DFT results

zircon VScO4; PBEsol; bulk modulus B_0: 161 GPa; vs experimental value: bulk modulus 178 GPa (zircon, 300 K, high-pressure powder XRD)